Calculated properties

Cu by r2SCAN => bulk modulus B0 164 GPa [lab value: bulk modulus 139 GPa (single crystal, from elastic constants)]
cubic perovskite KMgF3 by revPBE (remark: of the electrons alone, at long wavelengths) => real part of the refractive index 1.42, refractive index anisotropy (Δn) 0.000 [lab value: refractive index 1.392 (at 589 nm)]
rhombohedral MnPSe3 [R-3, No. 148] by vdW-DF3-opt2 => enthalpy of formation -0.2 eV atom⁻¹
FeB-type TiSi [Pnma] by BLYP => volume 16 Å³ per atom
rutile OsO2 by r2SCAN+rVV10, corrected for spin-orbit coupling => enthalpy of formation -1.1 eV atom⁻¹ [lab value: formation enthalpy -295.8 kJ/mol (298.15 K, solid-electrolyte emf with DSC heat capacity)]
aragonite-type SrCO3 by B3LYP => enthalpy of formation -2.4 eV atom⁻¹ [lab value: formation enthalpy -2.525 eV/atom (strontianite, 298 K)]
rhombohedral La-Ir compound LaIr3 [R-3m, No. 166] by revTPSS => lattice parameter a 5.349 angstrom, unit-cell edge length c 26.362 angstrom [lab value: a = 5.32, c = 26.34 Å (rhombohedral PuNi3 type, hexagonal setting, diffraction)]
tetragonal lanthanum silver antimonide (LaAgSb2) [P4/nmm, No. 129] by r2SCAN+D4 => lattice parameter a 4.389 angstrom, unit-cell edge length c 11.011 angstrom [lab value: a = 4.391, c = 10.848 Å (tetragonal ZrCuSi2-type, powder XRD)]
wurtzite MgTe [P6_3mc, No. 186], on the r2SCAN+rVV10 structure by G₀W₀@r2SCAN, plus r2SCAN's shift by spin-orbit coupling => theoretical Eg 3.9 eV [lab value: band gap 3.49 eV (β, wurtzite, direct)]
huntite-type YAl3(BO3)4 by RPBE => bulk modulus B0 173 GPa
α-As by revTPSS, Reuss's bound, as under hydrostatic pressure => bulk modulus B0 37 GPa [lab value: bulk modulus 41.2 GPa (single crystal, single-crystal X-ray diffraction in helium at room temperature)]
antifluorite Mg2Ge [Fm-3m, No. 225] by rVV10 => bulk modulus B0 49 GPa [lab value: bulk modulus 54.6 GPa (Voigt average from measured stiffnesses)]
cubic Nb-Au compound Nb3Au [Pm-3n, No. 223] by revTPSS => magnetic moment per atom 0.0 μB/atom
orthorhombic lutetium nickel silicide (LuNiSi3) [Cmmm, No. 65] by BEEF-vdW => volume 16 Å³ per atom
L12 PdAu3 [Pm-3m] by optB86b-vdW => volume 17 Å³ per atom
TiRh3 [Pm-3m] by r2SCAN+rVV10 => cohesive energy (Ec) 6.27 eV atom⁻¹